DFT results

| Formula | Space group | System | Theory | Remark | V/N [Å^3/atom] | experiment |
|---|---|---|---|---|---|---|
| Sc$_{2}$SnN (scandium tin nitride) | P6$_{3}$/mmc, hexagonal | - | SG4 | - | 16.6 | - |
| Sr$_{2}$PdCd intermetallic | P4/mmm, tetragonal | - | PET-MAD-S 1.6 (machine-learned potential) | - | 28.8 | - |
| Be2Si2P3Sb | C2 | - | DFT-LDA | - | 17.9 | - |
| Rb$_{2}$AgCrI$_{6}$ (rubidium silver chromium iodide) | P-3m1, trigonal | without spin polarization | DFT-LDA | - | 33.1 | - |
| In$_{2}$Ga$_{5}$Bi$_{7}$ intermetallic | R3m, rhombohedral | - | MACE-MPA-0 (machine-learned potential) | - | 34.3 | - |
| β-GaS | P63/mmc | +0.75% uniaxial strain along [11-20] | rev-vdW-DF2 | - | 21.8 | unstrained GaS (P63/mmc): volume = 21.57 Å³/atom (diffraction) |
| Mn$_{3}$AlTe$_{6}$ (manganese aluminum telluride) | Pm, monoclinic | - | DFT (PBEsol) | - | 25.7 | - |
| Co$_{4}$ZnIn$_{3}$ intermetallic | P4/mmm, tetragonal | - | DFT-LDA | - | 13.4 | - |
| Al4NP2Sb | Amm2 | - | DFT (PBEsol) | - | 19.1 | - |
| Ir$_{8}$Ge (iridium germanide) | I4/mmm, tetragonal | (110) plane strained biaxially by +2% | GFN1-xTB (tight binding) | - | 14.3 | - |
| tantalum diselenide | R-3m, rhombohedral | (0001) plane strained biaxially by +0.8% | rev-vdW-DF2 | - | 22.6 | unstrained TaSe2 (P63/mmc): volume = 21.58 Å³/atom (diffraction) |
| Hf3Ti2Se9Te | P3m1 | - | rev-vdW-DF2 | - | 24.2 | - |
| ZnMn$_{2}$TiO$_{6}$ (zinc manganese titanium oxide) | R3, rhombohedral | (0001) plane strained biaxially by -0.75% | HSE06 hybrid DFT | - | 10.2 | - |
| carbon dioxide-III | Cmce, orthorhombic | 2 GPa | rVV10 | - | 12.3 | CO2 (Pa-3) at ambient pressure: volume = 14.82 Å³/atom (150 K, diffraction) |
| Mg$_{2}$ZrTiO$_{6}$ (magnesium zirconium titanium oxide) | R3, rhombohedral | (11-20) plane strained biaxially by -1.2% | rigid-ion Morse (force field) | - | 10.9 | - |
| Sc$_{3}$BiSe$_{2}$ (scandium bismuth selenide) | Immm, orthorhombic | - | PET-OMAD-S (machine-learned potential) | - | 21.8 | - |
| Ti5MoFe6 | Immm | +1.2% uniaxial strain along [100] | SevenNet-0 (machine-learned potential) | doubtful: it relaxed to a cell whose proportions differ from the given one's by over 8% | 13.2 | - |
| HfZr6In | Cmmm | P4/mmm order | r2SCAN meta-GGA | - | 22.9 | - |
| NbS2 | R-3m | - | r2SCAN+D3(BJ) | - | 19.8 | - |
| AgO$_{5}$Se$_{2}$ | C2/c, monoclinic | (001) plane strained biaxially by -3% | optPBE-vdW | - | 15.6 | - |
| Y$_{2}$Pt$_{6}$Al intermetallic | C2/m, monoclinic | (001) plane strained biaxially by +0.75% | PET-OMat-S (machine-learned potential) | - | 18.4 | - |
| Mg2Mn2S3Te | R3m | - | DFT (PBEsol) | - | 24.2 | - |
| Ti2NbPt3 | Amm2 | - | PET-OMat-S (machine-learned potential) | - | 16.4 | - |
| Ca2HgO2Br2 | C2/m | - | r2SCAN meta-GGA | - | 21.3 | - |
| CdMgRh$_{8}$Sn$_{2}$Zn$_{4}$ | I4/mmm, tetragonal | - | optPBE-vdW | - | 15.3 | - |
| Ag$_{3}$CuY$_{4}$Te$_{8}$ (silver copper yttrium telluride) | P-4, tetragonal | - | PET-OMat-S+D3(BJ) (machine-learned potential) | - | 34.9 | - |
| BiLaSbY | R3m, rhombohedral | -2% [11-20] uniaxial strain | PET-MAD-S 1.6 (machine-learned potential) | - | 33.1 | - |
| MgTaO$_{3}$ (magnesium tantalum oxide) | Cmcm, orthorhombic | - | r2SCAN meta-GGA | - | 15.3 | - |
| Ni$_{2}$Ag$_{2}$Sn$_{3}$ intermetallic | Amm2, orthorhombic | - | vdW-DF2 | - | 22.5 | - |
| Cd2HgSe2Te | Cm | - | Stillinger-Weber (force field) | - | 29.8 | - |
| anti-La2O3-type magnesium nitride | - | - | HSE06 hybrid DFT | - | 11.4 | - |
| Hf$_{3}$Mo$_{2}$Se$_{9}$Te | P3m1, trigonal | 1 GPa | rVV10 | - | 23.7 | - |